{"compound": "Co2CaO6", "space_group": "P-31m", "method": "DFT-PBEsol", "transverse speed of sound in a polycrystal [km/s]": 3.532, "elastic Debye temperature [K]": 527.0}
{"compound": "PbCs2Br4", "space_group": "C2/m", "system": "+2% biaxial (010) strain at constant perpendicular cell length", "method": "DFT-r2SCAN", "lowest optical phonon at the zone centre (negative if imaginary) [cm⁻¹]": 32.16, "mean electronic relative permittivity": 3.255, "long-wavelength refractive index (mean over directions)": 1.804}
{"compound": "V2Rb2Br5Cl", "space_group": "Amm2", "method": "HISS", "remark": "not the ground state", "volume [Å³ per atom]": 31}
{"compound": "PbScAgO4", "space_group": "I-4", "method": "SCAN", "remark": "doubtful: it includes the strain energy of another functional's geometry", "formation energy [eV per atom]": -1.5}
{"compound": "Mo3TaNb4", "space_group": "P4/mmm", "method": "DFT-r2SCAN", "volume [Å³ per atom]": 17}
{"compound": "AgTiCl6", "space_group": "P-1", "method": "SevenNet-l3i5 (machine-learned potential)", "formation energy [eV per atom]": -1.1}
{"compound": "AlCuPt2", "space_group": "P4/mmm", "method": "RPA@r2SCAN", "formation energy [eV per atom]": -0.7}
{"compound": "AlHfC2", "space_group": "P4/mmm", "system": "ε_[001] = +2.4%, uniaxial", "method": "PET-MAD-S 1.6 (machine-learned potential)", "remark": "without LO-TO splitting", "highest zone-center phonon frequency [cm⁻¹]": 648}
{"compound": "2H-MoTe2", "measured": "thermal conductivity 2.5 W/(m K) (single crystal, along c, 300 K, TDTR)", "method": "r2SCAN+rVV10", "remark": "doubtful: two programs disagree under rVV10", "lattice thermal conductivity along the c axis at 300 K [W/(m K)]": 2.252}
{"compound": "Zn2Pt2AgLa", "space_group": "Cccm", "method": "vdW-DF3-opt1", "volume [Å³ per atom]": 18}
{"compound": "SnZnAg2S4", "space_group": "I-42m", "system": "+1.5% biaxial (001) strain at constant perpendicular cell length", "method": "WC", "remark": "doubtful: the gap is so narrow that the bands may be crossed or inverted", "calculated smallest direct gap [eV]": 0.097}
{"compound": "Zr3IrCu2Zn3", "space_group": "P-62m", "method": "MACE-MPA-0 (machine-learned potential)", "formation energy [eV per atom]": -0.4}
{"compound": "Os2YGeAs", "space_group": "I4mm", "method": "SG4", "volume [Å³ per atom]": 17}
{"compound": "chalcopyrite AlAgS2", "system": "+2.4% biaxial (110) strain at constant perpendicular cell length", "method": "DFT-r2SCAN", "remark": "without LO-TO splitting", "highest zone-center phonon frequency [cm⁻¹]": 415}
{"compound": "PtHf2S3Se3", "space_group": "P3m1", "method": "r2SCAN+rVV10", "volume [Å³ per atom]": 22}
{"compound": "Lu2S2Te", "space_group": "P-3m1", "method": "PET-OMat-S (machine-learned potential)", "volume [Å³ per atom]": 25}